Compound & Space group & System & Functional & Remark & Result & lab value \\
\hline
Zr$_{2}$VAl$_{3}$ & R-3m, rhombohedral & spins ferromagnetic & WC & doubtful: it includes the strain energy of another functional's geometry & E$_{form}$ -0.4 eV atom⁻¹ & - \\
GeClF$_{3}$ & Cmc2$_{1}$, orthorhombic & at 3 GPa & r2SCAN+rVV10 & - & electron effective mass 0.58 m₀ & - \\
C26H16Se2 & P2/c & - & r2SCAN+D3(BJ) & - & average distance from the Se site to its 2 nearest neighbors 1.883 Å & - \\
SrCuSn & P63/mmc & - & HSE06 & - & E$_{form}$ -0.4 eV atom⁻¹ & - \\
W$_{2}$MoPt & R-3m, rhombohedral & - & EAM (force field) & - & lowest zone-centre optic mode frequency (negative when imaginary) 32.57 cm⁻¹ & - \\
Zr$_{2}$AuGa$_{3}$ & R-3m, rhombohedral & +1.2% biaxial strain in the (11-20) plane & HSE06 & - & DOS near E$_{F}$ (about ±0.2 eV) 0.329 states/eV per atom & - \\
CoGe2 & C2/m & - & HSE06 & doubtful: it includes the strain energy of another functional's geometry & E$_{form}$ 0.1 eV atom⁻¹ & - \\
GeP$_{2}$O$_{6}$F$_{2}$ & P-3, trigonal & on the lattice of TiP2O6F2 & HSE06+BSE & - & electron–hole binding energy of the lowest direct excitonic state 1.576 eV; energy of the lowest optically active exciton 5.606 eV; BSE refractive index at 589 nm 1.637 & - \\
Ta$_{2}$NbMo$_{3}$ & I4/mmm, tetragonal & -2.25% biaxial strain in the (001) plane & mTASK & - & DOS near E$_{F}$ (about ±0.4 eV) 0.613 states/eV per atom & - \\
Mg$_{2}$HfZrRh$_{2}$Ga$_{2}$ & P-4m2, tetragonal & - & r2SCAN & - & calculated energy band gap 0.0 eV & - \\
Gd$_{2}$AgZn & P4/mmm, tetragonal & +2% biaxial strain in the (001) plane & PBEsol & - & unit-cell parameter a 3.657 Å; cell parameter along the c axis 6.912 Å; crystallographic density D$_{x}$ 8.761 g/cm^3; mean NN distance 3.096 Å; shortest Zn–X distance (X in the first shell) 3.082 Å; distance from Zn to its farthest first-shell neighbor 3.082 Å & - \\
ZrP2O6Cl2 & P-3m1 & - & LDA & - & volume 15 Å³ per atom & - \\
Au$_{2}$AgCu$_{2}$In & P3m1, trigonal & - & PBEsol & - & volume 16 Å³ per atom & - \\
MgCd2Te3 & Cc & +0.5% uniaxial strain along [010] & LDA & - & calculated energy band gap 1.1 eV & - \\
ZrMo2O8 & C2/m & +1.6% uniaxial strain along [001] & r2SCAN+D3(BJ) & - & unit-cell parameter a 9.787 Å; lattice constant b 6.002 Å; cell parameter along the c axis 5.532 Å; crystallographic density D$_{x}$ 4.214 g/cm^3; mean NN distance 1.790 Å; shortest O–X distance (X in the first shell) 1.717 Å & unstrained ZrMo2O8 (monoclinic, C2/c): density 4.771 g/cm³ (powder, X-ray density, X-ray diffraction) \\
MgHg$_{2}$F$_{6}$ & P-31m, trigonal & - & mTASK & - & calculated energy band gap 3.3 eV & - \\
Mn$_{2}$CoIn & F-43m, cubic & - & WC & doubtful & net magnetization 0.5 μB per atom & saturation moment per atom 0.475 μB (polycrystal, 5 K, SQUID) \\
V$_{7}$Rh & Im-3m, cubic & - & BEEF-vdW & - & DOS near E$_{F}$ (about ±0.2 eV) 1.302 states/eV per atom; G$_{H}$ 42.92 GPa; E$_{VRH}$ 120.1 GPa; C11 309.6 GPa; C12 142.8 GPa; C44 26.57 GPa & - \\
CuBSSe & Cc & +1.6% biaxial strain in the (100) plane, other dimensions held & PET-OMAD-S (machine-learned potential) & - & elastic strain energy 6.105 meV atom⁻¹; mean biaxial stress (tension positive) 3.939 GPa & - \\
hexagonal strontium nickelate & - & - & AM05 & - & orientationally averaged effective hole mass (harmonic average) 3.173 m₀ & - \\
YCoZn$_{4}$ & F-43m, cubic & at 5 GPa & r2SCAN & - & electron effective mass 0.74 m₀ & - \\
Sr$_{4}$Zn$_{3}$Ga & Pmm2, orthorhombic & - & HSE06 & - & θ$_{D}$ from elastic constants 192.9 K & - \\
Cd$_{3}$Be$_{2}$SSe$_{4}$ & R3m, rhombohedral & - & MACE-MPA-0 (machine-learned potential) & - & E$_{form}$ -0.6 eV atom⁻¹ & - \\
molybdenum(IV) selenide & P-6m2, hexagonal & - & r2SCAN+D3(BJ) & - & electron effective mass 0.61 m₀ & MoSe2 (1H monolayer, P63/mmc): electron mass 0.8 m_e (monolayer, temperature dependence of Shubnikov-de Haas oscillation amplitude) \\